When Zr6GeSb [Pm-3, #200] is calculated with r²SCAN, the energy of formation is -0.43 eV per atom.
Experiment gives unstrained HgSe (F-43m) a shear modulus of 14.8 GPa (isotropic average of measured elastic constants). When HgSe [R3m, #160] (in the unit cell of CdSe) is calculated with GGA-PBEsol, the shear modulus (Hill average) is 12.99 GPa, the Young's modulus (Hill average) is 36.28 GPa, the elastic constant C11 is 77.80 GPa, the elastic constant C12 is 53.23 GPa, the elastic constant C13 is 44.57 GPa and the elastic constant C33 is 87.92 GPa.
When Na2InScSe4 [I-4, #82] is calculated with GGA-PBEsol, the elastic constant C11 is 48.61 GPa, the elastic constant C12 is 25.59 GPa, the elastic constant C13 is 23.11 GPa, the elastic constant C33 is 16.91 GPa and the elastic constant C44 is 8.26 GPa.
We ran WC on YSc4GaN6 [P3m1, #156] (remark: doubtful: it includes the strain energy of another functional's geometry) and found that its energy of formation is -1.68 eV per atom.
When Hf5Bi4 [I4/m, #87] (biaxially strained by +1.6% in the (001) plane) is calculated with MS0, the density of states within about 0.2 eV of the Fermi level is 0.900 states/eV per atom.
We ran N12 on CoNi3 [P-6m2, #187] (biaxially strained by +1.5% in the (0001) plane) (remark: doubtful: the average over energy may be far from the value at the Fermi level itself, and can even change the other way) and found that its density of states within about 0.2 eV of the Fermi level is 1.512 states/eV per atom.
We ran LDA on Ca2ZnO3 [P-3m1] (on the lattice of Ca2CdO3) and found that its computed band gap is 2.49 eV.
We ran GGA-PBEsol on Ca2Au2AsSb [P3m1, #156] and found that its lattice constant a is 4.522 Å, its density is 8.184 g/cm³ and its mean distance to the nearest neighbour is 2.798 Å.
Experiment gives C8H8O2S2 (P-1) a volume of 10.90 Å³/atom (293 K, diffraction). We ran r2SCAN+D3(BJ) on C8H8O2S2 [P-1] and found that its volume is 10.1 Å³ per atom.
When BiAlBr6 [R-3, #148] is calculated with r²SCAN, the mean electron mass is 0.90 electron masses.
We ran rVV10 on W2TiTe6 [P-6m2] and found that its volume is 28.0 Å³ per atom.
We ran HSE on ScIr2In [Fm-3m, #225] and found that its energy of formation is -0.86 eV per atom.
When CaAuGa6 [P4/mmm, #123] (biaxially strained by +1.5% in the (001) plane) is calculated with r²SCAN, the energy relative to the unstrained cell is 1.176 meV/atom and the mean in-plane stress, positive in tension is 0.815 GPa.
When Nb4Li3 [P6/mmm, #191] is calculated with HSE, the energy of formation is 0.44 eV per atom.
We ran HSE on Ni8B3C [P422, #89] (biaxially strained by -1.2% in the (110) plane) and found that its volume is 8.3 Å³ per atom.
When CoPt3 [Pm-3m, #221] (+0.5% uniaxial strain parallel to [001]) is calculated with PET-OMat-S (machine-learned potential), the energy relative to the unstrained cell is 0.182 meV/atom and the uniaxial stress, positive in tension is 0.795 GPa.
When Hg3STe2 [C2, #5] (C2 configuration, 48% heteroatomic pairs) is calculated with r²SCAN, the volume is 31.4 Å³ per atom.
When FeCo2Sn [P4/mmm, #123] is calculated with GGA-PBEsol, the energy of formation is 0.03 eV per atom.
We ran LDA on Al3In2N5 [Immm, #71] (remark: doubtful: it includes the strain energy of another functional's geometry) and found that its energy of formation is -0.96 eV per atom.
We ran PET-OMat-S+D3(BJ) (machine-learned potential) on C2H6N10S2 [P-1, #2] (under 4.5 GPa) (remark: without LO-TO splitting) and found that its top optical phonon is 3063 cm⁻¹.
We ran MACE-MPA-0 (machine-learned potential) on URhGa5 [P4/mmm] (+0.8% uniaxial strain along [100]) and found that its energy relative to the unstrained cell is 0.621 meV/atom and its uniaxial stress, positive in tension is 1.341 GPa.
When FeMnCo2Pt8 [P-31m] (on the lattice of FeMnCo2Ni8) is calculated with r²SCAN, the density of states within about 0.4 eV of the Fermi level is 0.699 states/eV per atom, the spin polarisation near the Fermi level is -7.98 % and the largest spin moment on one atom is 2.988 μB.
We ran r²SCAN on ScF3 [P63/mmc] (remark: doubtful) and found that its mean electron mass is 3.41 electron masses.
When C4H14F2CoN2O6 [P21/c] is calculated with GGA-PBEsol, the energy of formation is -0.85 eV per atom.